- Hf2Ta3N5 [R-3m], lattice fixed to that of Hf2W3N5: GGA-PBEsol mean distance to the closest neighbouring atom 2.192 angstrom, Ta-site bond length averaged over the 6 nearest neighbours 2.183 angstrom
- Ta2O5 [Pmmn], +3% biaxial strain in the (100) plane: GGA-PBEsol mh* (harmonic average over directions) 2.584 mₑ, E(ε) − E(0) 25.77 meV/atom, ⟨σ∥⟩ (tension positive) 9.317 GPa
- cubic germanium telluride [Fm-3m]: LDA Poisson's ratio (Hill) 0.171, isotropic aggregate VP 4.348 km/s, speed of sound (shear waves, polycrystal) 2.738 km/s, Debye temperature ΘD from the average sound velocity 304.7 K [lab value: GeTe (R3m): longitudinal speed of sound = 3.3 km/s (polycrystal, resonant ultrasound spectroscopy), transverse speed of sound = 1.8 km/s (polycrystal, resonant ultrasound spectroscopy); GeTe (rhombohedral, R3m): Poisson's ratio = 0.25 (ceramic, 300 K, derived from ultrasonic sound velocities), Debye temperature = 215.3 K (ceramic, 300 K, from elastic constants, derived from ultrasonic sound velocities)]
- CeB6 [Pm-3m]: GGA-PBEsol (remark: doubtful) N(E) within ~0.2 eV of EF 0.750 states/eV per atom, spin polarization around the Fermi energy 65.92 %
- ZnAl2SnN4 [Pm]: PET-OMat-S (machine-learned potential) bulk modulus 156 GPa
- GeHf5N8 [Pm]: revPBE (remark: doubtful) effective mass of electrons 0.46 mₑ
- SnCl4 (tin tetrachloride) [P2/c], +0.8% equibiaxial strain in (001): HSE06@PBE computed E_gap 3.77 eV
- stishovite (SiO2) [P42/mnm], +2.4% shear strain between [100] and [001]: LDA E(ε) − E(0) 3.499 meV/atom, τ 6.041 GPa
- PdNi3SiGe3 [Pm]: optB86b-vdW (remark: doubtful: it includes the strain energy of another functional's geometry) formation energy per atom -0.37 eV atom⁻¹
- Li2PtOsO6 [R-3], -3% biaxial strain in the (0001) plane: revTPSS computed E_gap 0.00 eV
- FeMo7 [Im-3m]: SevenNet-0 (machine-learned potential) isotropic aggregate VP 5.256 km/s, speed of sound (shear waves, polycrystal) 1.315 km/s, Debye temperature ΘD from the average sound velocity 179.4 K
- zinc-blende ZnS [F-43m], -2.4% uniaxial strain along [110], other dimensions held: GGA-PBE (remark: without LO-TO splitting) maximum zone-center phonon frequency (no LO-TO splitting) 274 cm⁻¹ [lab value: unstrained ZnS (F-43m): highest zone-centre phonon = 278 cm⁻¹ (at 16 K, by Raman scattering)]
- ZrSe2 (zirconium diselenide), ultrathin sheet, uniaxial ε = +2.4% along the shortest lattice translation: GGA-PBE ionization potential (IP) 5.63 eV
- face-centered cubic molybdenum: PET-OMat-S (machine-learned potential) atomic volume 16.0 Å3/atom [lab value: Mo (Im-3m): volume = 15.58 Å³/atom (diffraction)]
- Ruddlesden-Popper Ba2ZrO4 [I4/mmm]: PET-OMAD-S+D3(BJ) (machine-learned potential) atomic volume 16.3 Å3/atom [lab value: volume = 17.16 Å³/atom (diffraction)]
- PbGeO2 [Cm], lattice fixed to that of SnGeO2: r²SCAN effective mass of electrons 0.50 mₑ